| formula | space group | system | functional | remark | result | experimental value |
|---|---|---|---|---|---|---|
| MoTaNaO₆ | R3 | - | r2SCAN | - | average volume per atom 12.7 A^3/atom | - |
| RhAlCu₂O₄ | P2/m | - | DD-r²SCANH with spin-orbit coupling | - | calculated E_gap 2.41 eV | - |
| TiMoRe2 | Fm-3m | - | PBE | - | ΔHf -0.28 eV per atom | - |
| BiPbTl | P6₃mc | - | r²SCAN+rVV10 | - | average volume per atom 30.4 A^3/atom | - |
| BaSmO(BO3) | P-6m2 | - | r2SCAN | - | theoretical density 5.78 g/cm3 | - |
| Ba2MgF6 | Cmce | - | r2SCAN | - | calculated E_gap 7.60 eV | - |
| PdRhCaGe₂ | I4̄m2 | - | r²SCAN, for the best-conducting or the mean polarisation | above a zero of ε1 at 2.64 eV that is too damped to count | energy of the lowest-lying plasmon mode for the most conducting or the mean polarization 15.08 eV | - |
| RuBr₂F | Immm | - | optB86b-vdW | - | average volume per atom 21.7 A^3/atom | - |
| V₂O₅ (vanadium(V) oxide) | Cc | - | r2SCAN | without LO-TO splitting | highest phonon wavenumber at q = 0 (without LO–TO splitting) 1080 1/cm | V2O5 (Pmmn): highest zone-centre phonon 992 cm⁻¹ (Raman spectroscopy) |
| SnIF | Ama2 | - | r²SCAN, static, by perturbation theory | - | powder-averaged static SHG coefficient 26.71 pm/V; maximum static SHG coefficient for parallel polarizations 53.75 pm/V | - |
| AuCs₃Te₂ | R3̄c | - | r²SCAN+rVV10 | - | calculated minimum direct band gap 2.25 eV | - |
| BaSbTe2 | P4/mmm | - | PBEsol | - | ΔHf -0.76 eV per atom | - |
| Al₃Ni₂Li | P3̄m1 | - | phonons alone in PBEsol, at 300 K | - | electron MFP at room temperature 19.2 nm | - |
| CdClF | R3̄m | - | HSE06 | - | calculated minimum direct band gap 4.52 eV | - |
| Pa14Ni8Cu42Al | P-6 | - | r2SCAN | - | theoretical density 10.97 g/cm3; formation energy with respect to competing phases 38 meV per atom; cohesive energy 4.62 eV per atom; N(EF) 0.66 per eV per atom | - |
| MnNaP | P4/nmm | - | r2SCAN | - | electron DOS mass 2.99 m_0; m*e along the lightest axis 1.31 m_0; effective electron mass mn* in the direction of largest mass 1.93 m_0; vertical energy gap from the conduction band edge to the next band up 0.00 eV; valence-band DOS effective mass 2.88 m_0; smallest principal effective mass of holes 0.55 m_0 | - |
| Li₃ScB₂O₆ | C2 | - | r²SCAN, harmonic | - | min ω_opt(Γ) (r2SCAN, < 0 if imaginary) 67 1/cm; highest zone-centre mode frequency from r²SCAN, neglecting LO–TO splitting 1246 1/cm; DFT (r2SCAN) frequency of the lowest-lying period-doubling lattice mode (imaginary taken as negative) -14 1/cm; max. phonon freq. (r2SCAN) 1409 1/cm | - |
| YNiAl2 | Cmcm | - | PBEsol | - | phonon-limited resistivity along the most conductive direction at room temperature 14.88 micro-ohm cm; resistivity anisotropy ρ_max/ρ_min 2.11; electron-phonon resistivity at 77 K in the Ziman approximation 2.99 micro-ohm cm; temperature coefficient of resistivity (TCR) due to electron-phonon scattering at room temperature 0.375 % per K; Drude relaxation time at room temperature 15.3 fs; ħω_p (PBEsol) 3.80 eV | - |
| CaSr₇Si₄S₁₆ | P1 | - | r2SCAN | without LO-TO splitting | highest phonon wavenumber at q = 0 (without LO–TO splitting) 564 1/cm | - |
| SnTlSeCl | Pmmn | - | r2SCAN | - | electron DOS mass 0.47 m_0; m*e along the lightest axis 0.15 m_0; effective electron mass mn* in the direction of largest mass 1.10 m_0; vertical energy gap from the conduction band edge to the next band up 0.60 eV; valence-band DOS effective mass 0.67 m_0; smallest principal effective mass of holes 0.13 m_0 | - |
| SnZrF₆ | Fm3̄m | - | r2SCAN | - | average volume per atom 21.5 A^3/atom | SnZrF6 (P2/c): volume 13.83 Å³/atom (295 K, diffraction) |
| RbAlO₂ (rubidium aluminate) | I4̄2d | - | r2SCAN | - | calculated E_gap 4.75 eV | - |
| HfI₂Cl₂ | P2/c | - | HSE06+D3 | - | calculated E_gap 3.30 eV | - |
| A15 Nb3Pt | Pm-3n | wavelength: 633, thickness: 10 | r²SCAN, for the best-conducting or the mean polarisation | - | energy of the lowest-lying plasmon mode for the most conducting or the mean polarization 13.95 eV | - |
| AlGaI₂Br₂ | Fmm2 | - | r²SCAN+D4 | - | average volume per atom 37.5 A^3/atom | - |
| HgSiO₂ | Fd3̄m | - | r2SCAN | - | theoretical density 8.00 g/cm3; formation energy with respect to competing phases 239 meV per atom | - |
| NiW₂TiB₃ | Cmcm | - | r²SCAN+rVV10 | - | current spin polarization P (majority minus minority) 0.0 %; root-mean-square Fermi speed ⟨v_F²⟩^(1/2) 3.69 10⁵ m/s; minimum plasma frequency over all directions 3.62 eV; resistivity–mean free path product 13.5 10⁻¹⁶ Ω m²; resistivity–mean free path product along the most favorable axis 12.7 10⁻¹⁶ Ω m²; ρ × λ (worst-case axis) 14.6 10⁻¹⁶ Ω m² | - |
| Ni₂CoMgB₂ | P6₂22 | - | a learned potential, at 300 K with vibrations, on a structure that the potential relaxed and DFT didn't | - | finite-temperature volume V at room temperature (MLIP, vibrations included) 10.00 A^3/atom | - |
| CoLaGe₂ | Cmcm | - | r2SCAN | - | ΔHf -0.64 eV per atom | - |
| BaSbO₃Br | R3̄ | - | r2SCAN | - | calculated Kane parameter Ep for the transition across the lowest direct bandgap 1.21 eV | - |
| Bi₂BaNa₄ | R3m | - | r²SCAN+rVV10 | - | ΔHf -0.64 eV per atom | - |
| ZnMg₄Sr | Cmcm | - | phonons alone in r²SCAN, at 300 K | - | electron mean free path λ at room temperature (r2SCAN) 16.8 nm | - |